Calculated properties

DFT-PBE gives InBPSb [Pmm2] a lowest Γ-point phonon frequency excluding acoustic modes (imaginary reported as negative) of 48.98 cm^-1.
DFT-PBEsol gives Co4AlGe3 [R3] a V/N of 12 Å^3/atom.
LAK gives CuPb₂Sn₂ [Ccc2] (on the lattice of AuPb2Sn2) an electronic DOS in a window of about ±0.2 eV centered on the Fermi energy of 0.523 states/eV per atom.
PET-OMat-S (machine-learned potential) gives rhombohedral La₂MnCoO₆ a second-order elastic constant C44 of 59.41 GPa.
DFT-PBEsol gives tetragonal perovskite strontium hafnium oxide a lattice parameter a of 5.714 Å, a unit cell dimension c of 8.271 Å, a calculated density of 7.725 g/cc, an average nearest-neighbor distance of 2.174 Å, a min. Sr–1NN distance of 2.588 Å and a maximum first-shell bond length around strontium of 2.857 Å. Experiment gives SrHfO3 (orthorhombic perovskite, Pnma) a density of 7.6 g/cm³.
DFT-PBE gives Ru [Fm-3m] a second-order elastic constant C44 of 246.8 GPa, a VRH Poisson's ratio of 0.248, an isotropic aggregate V_P of 6.782 km s⁻¹, a transverse elastic wave velocity in the polycrystal of 3.927 km s⁻¹ and a Θ_D (elastic) of 540.7 K. As measured, Ru (P63/mmc) has a Debye temperature of 555 K (compiled low-temperature limit). As measured, Ru (hcp, P63/mmc) has a Poisson's ratio of 0.25 (298 K, annealed), a longitudinal speed of sound of 6530 m/s (293 K) and a transverse speed of sound of 3740 m/s, or 3.74 km/s.
DFT-PBEsol gives InGaAlN3 [Cmc21] (+1.5% biaxial strain in the (010) plane) a calculated E_g of 1.3 eV.
DFT-PBEsol gives ordered Mg₀.₂₅Cd₀.₇₅S₀.₅Se₀.₅ [P3m1] a V/N of 26 Å^3/atom.
DFT-PBEsol gives Co₆ZrNiGe₅ [P6̄m2] a net spin moment of 0.1 μB per atom.
PBE0 gives Cs₂PbSnBr₆ [P4/mmm] (+2.4% biaxial strain in the (110) plane, other dimensions held) a calculated lowest direct band-gap energy E_dir of 2.639 eV.
PBE+D3(BJ) predicts that ordered W₀.₇₅Mo₀.₂₅Se₂ [Pmm2] (+3% biaxial strain in the (010) plane) has a lattice parameter a of 3.379 Å, a b of 12.63 Å, a unit cell dimension c of 5.853 Å, a calculated density of 8.505 g/cc, an average nearest-neighbor distance of 2.553 Å and a min. Mo–1NN distance of 2.550 Å.
DFT (LDA) gives ordered Zr₀.₅Ti₀.₅NBr [Pmm2] (remark: without LO-TO splitting) a highest Γ-point phonon frequency of 704 cm^-1.